{"compound": "Fe2AlGe2", "space_group": "P3m1", "method": "r2SCAN+rVV10", "mass per unit volume [g/cm^3]": 6.66, "energy above the convex hull of competing phases [meV atom⁻¹]": 118, "cohesion energy [eV per atom]": 4.36, "density of states at the Fermi level [per eV per atom]": 0.49}
{"compound": "B20 MnSi", "space_group": "P213", "experiment": "saturation moment per atom = 0.2 μB (cubic B20, single crystal, SQUID magnetometry)", "method": "DFT-PBEsol", "net magnetic moment μ [μB per atom]": 0.5}